Calculations on ordered BaZr0.75Ti0.25O3 (P4/mmm) with r2SCAN with independent particles and HSE06's gap, at 589 nm yield a birefringence at 589 nm (if below the direct band gap) of 0.005 and a sub-direct-gap refractive index n(589 nm) of 2.14.
Calculations on Ba2PdZn (R3m) with rev-vdW-DF2 yield an E_f of -0.46 eV/atom.
With r²SCAN, we obtain for YBiV2O8 (I-4m2) a maximum phonon frequency ω_max at the Gamma point (no NAC) of 893 1/cm, a wavenumber of the most intense Raman band in the 120–400 cm⁻¹ region of 367 1/cm, a Raman scattering efficiency of the strongest peak in the 120–400 cm⁻¹ range of 564.6 10⁻⁹ per cm and steradian, a peak area of the strongest Raman mode in the 120–400 cm⁻¹ region normalized to the area of the entire spectrum of 28 % and a Raman efficiency summed over all non-longitudinal modes between 120 and 400 cm⁻¹ of 851.7 10⁻⁹ per cm and steradian.
With r2SCAN+rVV10, we obtain for CsAgThS3 (Cmcm) an atomic volume of 28.4 Å3/atom.
In the lab, MgScAlO4 (alloy, R-3m) shows a highest zone-centre phonon of 840 cm⁻¹ (polarised Raman scattering). Calculations on MgScAlO4 (P21/m) with r2SCAN+rVV10 yield a maximum phonon frequency ω_max at the Gamma point (no NAC) of 814 1/cm, a Raman scattering efficiency of the strongest peak in the 700–1400 cm⁻¹ range of 7.0 10⁻⁹ per cm and steradian, a peak area of the strongest Raman mode in the 700–1400 cm⁻¹ region normalized to the area of the entire spectrum of 7 % and a Raman efficiency summed over all non-longitudinal modes between 700 and 1400 cm⁻¹ of 14.4 10⁻⁹ per cm and steradian.
With r²SCAN, we obtain for a (001)-oriented SrCu2S2 surface (I41/amd) a surface formation energy of 0.47 J m⁻².
With r2SCAN+DMFT at 600 K with a fixed double counting, paramagnetic, with an assumed rate for phonons, we obtain for Mn2Fe5Al (R-3m) (double counting: fixed, bands: r2scan, kelvin: 600) a ρ(T = 600 K) calculated within DMFT of 133 μΩ-cm and a DMFT Seebeck coefficient at 600 K of 4.4 μV K⁻¹.
In the lab, Ru2Ge3 (Pbcn) shows a band gap of 0.52 eV (low-temperature, thermal gap). With HSE06, we obtain for Ru2Ge3 (Pbcn) a calculated smallest direct band-gap energy E_g,dir of 0.87 eV.